InTe (indium(II) telluride), isolated sheet, +1% in-plane biaxial strain by PET-OMAD-S (machine-learned potential) (remark: without LO-TO splitting) -> ω_max(Γ) 197 cm-1
alpha-germanium(II) telluride, external pressure of 1.5 GPa by SevenNet-l3i5 (machine-learned potential) (remark: without LO-TO splitting) -> ω_max(Γ) 113 cm-1 [measured: GeTe (rhombohedral ferroelectric, R3m) at ambient pressure: highest zone-centre phonon 127 cm⁻¹ (Raman scattering)]
ordered In2S2.5Se0.5 in C2, uniaxial [100] strain of +1%, laterally clamped by PET-OMAD-S (machine-learned potential) (remark: without LO-TO splitting) -> ω_max(Γ) 321 cm-1
ordered W0.5Mo0.5O2 in P2_1/c by PET-MAD-S 1.6 (machine-learned potential) (remark: without LO-TO splitting) -> ω_max(Γ) 739 cm-1
Ge3SSe2 in P-3m1 by PBE (remark: without LO-TO splitting) -> ω_max(Γ) 219 cm-1
sodium lanthanum lead oxide (NaLaPb2O6) in P4/mmm by PBEsol (remark: without LO-TO splitting) -> ω_max(Γ) 617 cm-1
LiCaZn2 intermetallic in F-43m by RPBE (remark: without LO-TO splitting) -> ω_max(Γ) 327 cm-1
GeSi3 in P3m1, +2% biaxial strain in the (10-10) plane, other dimensions held by SevenNet-0 (machine-learned potential) (remark: without LO-TO splitting) -> ω_max(Γ) 384 cm-1 [measured: Si0.75Ge0.25 (diamond-type random alloy, Fd-3m): highest zone-centre phonon 502 cm⁻¹ (film, 300 K, Raman scattering)]
ordered Mg0.25Zn0.75O in P-4m2, +1.5% uniaxial deformation along [110] by rigid-ion Morse (force field) (remark: without LO-TO splitting) -> ω_max(Γ) 670 cm-1
Ni4TiGeO8 in F-43m by rigid-ion Morse (force field) (remark: not the ground state; without LO-TO splitting) -> ω_max(Γ) 865 cm-1
yttrium nickel phosphide (YNi2P2) in I4/mmm by vdW-DF (remark: without LO-TO splitting) -> ω_max(Γ) 363 cm-1
ordered Cd0.5Zn0.5Te in R3m by PET-OMat-S (machine-learned potential) (remark: without LO-TO splitting) -> ω_max(Γ) 164 cm-1